DFT results

RbKBa5Nb8O26 (P4/mmm), compare: mixture
functional: RPBE
volume in RPBE: 16.77 Å³ per atom
formation energy in RPBE: -2.622 eV per atom

Pt3SnBi2 (P63/mmc, #194), compare: mixture
functional: RPBE
volume in RPBE: 23.30 Å³ per atom
formation energy in RPBE: -0.339 eV per atom

CaAuSb (P63mc, #186), compare: elements
functional: RPBE
volume in RPBE: 26.78 Å³ per atom
formation energy in RPBE: -0.801 eV per atom
experimental value: CaAuSb (P63/mmc): volume = 23.85 Å³/atom (diffraction)

Zr36Ni11N12Po (Pmm2, #25), compare: mixture
functional: RPBE
volume in RPBE: 16.86 Å³ per atom
formation energy in RPBE: -0.872 eV per atom

MgHf4Nb6Sn4C8 (P2/m), compare: mixture
functional: RPBE
volume in RPBE: 15.90 Å³ per atom
formation energy in RPBE: -0.544 eV per atom

B2 NiGa (Pm-3m, #221), compare: structure
functional: RPBE
volume in RPBE: 12.77 Å³ per atom
formation energy in RPBE: -0.332 eV per atom
experimental value: volume = 12.09 Å³/atom (diffraction), formation enthalpy = -89.81 kJ/mol (powder, 298 K, direct synthesis calorimetry)

SrBeSi (P63/mmc, #194), compare: mixture
functional: RPBE
volume in RPBE: 22.17 Å³ per atom
formation energy in RPBE: -0.249 eV per atom

HfTi2O6 (Fddd, #70), compare: mixture
functional: RPBE
volume in RPBE: 12.83 Å³ per atom
formation energy in RPBE: -3.001 eV per atom

Ta3In2C2 (P-3m1, #164), compare: mixture
functional: RPBE
volume in RPBE: 16.11 Å³ per atom
formation energy in RPBE: -0.350 eV per atom

NbPtAl (F-43m), compare: mixture
functional: RPBE
volume in RPBE: 18.94 Å³ per atom
formation energy in RPBE: -0.692 eV per atom

LaCo4B (P6/mmm, #191), compare: mixture
functional: RPBE
volume in RPBE: 13.36 Å³ per atom
formation energy in RPBE: -0.184 eV per atom
largest moment on an atom in RPBE: 1.73 μB

α-ThSi2-type LaSi2, compare: mixture
functional: RPBE
volume in RPBE: 22.27 Å³ per atom
formation energy in RPBE: -0.639 eV per atom
experimental value: formation enthalpy = -183 kJ/mol (298 K)

MgZrAs2 (P63mc, #186), compare: mixture
functional: RPBE
volume in RPBE: 21.58 Å³ per atom
formation energy in RPBE: -0.783 eV per atom

LaCeO2 (P-6m2, #187), compare: mixture
functional: RPBE
volume in RPBE: 20.17 Å³ per atom
formation energy in RPBE: -2.580 eV per atom
largest moment on an atom in RPBE: 0.98 μB

FeCo2Si3 (Cmmm, #65), compare: mixture
functional: RPBE
volume in RPBE: 10.96 Å³ per atom
formation energy in RPBE: -0.373 eV per atom
largest moment on an atom in RPBE: 0.80 μB

KMnO4 (Pnma, #62), compare: mixture
functional: RPBE
volume in RPBE: 19.86 Å³ per atom
formation energy in RPBE: -1.498 eV per atom
experimental value: volume = 16.20 Å³/atom (diffraction), formation enthalpy = -813.4 kJ/mol (298 K)